Calculated properties

According to SevenNet-0 (machine-learned potential), Y2Al5BN8 (space group P3m1) has an atomic volume of 12 A^3/atom.
According to r²SCAN, hexagonal Ti9Nb (space group P-6m2, No. 187) has an atomic volume of 17 A^3/atom.
According to rev-vdW-DF2, rock salt CsF has an atomic volume of 28 A^3/atom. As measured, it has a volume of 27.11 Å³/atom (diffraction).
According to GGA-PBEsol, tetragonal MoAl2 (space group I4/mmm, No. 139) has an atomic volume of 15 A^3/atom.
According to GFN1-xTB (tight binding), tetragonal Si2CGe (space group P-4m2, No. 115) has an atomic volume of 16 A^3/atom.
According to rVV10, monoclinic SbOBr3 (space group C2/m, No. 12) has an atomic volume of 26 A^3/atom.
According to MACE-MPA-0 (machine-learned potential), hexagonal TiCoGe (space group P-62m, No. 189) (-1.5% biaxial strain in the (0001) plane) has an atomic volume of 14 A^3/atom.
According to PET-OMat-S (machine-learned potential), In6PAs5 (space group P3m1) has an atomic volume of 29 A^3/atom.
According to PET-OMAD-S (machine-learned potential), monoclinic Pb6TeS2Se3 (space group Cm, No. 8) has an atomic volume of 29 A^3/atom.
According to MACE-MPA-0 (machine-learned potential), rhombohedral In2Al3As3Sb2 (space group R3m, No. 160) has an atomic volume of 28 A^3/atom.
According to PBEsol+D3, Ge3SiO8 (space group C2/m) has an atomic volume of 9 A^3/atom.
According to LDA, h-BN (space group P63/mmc) (+1.2% biaxial strain in the (0001) plane) has an atomic volume of 9 A^3/atom. As measured, unstrained BN (P63/mmc) has a volume of 9.04 Å³/atom (diffraction).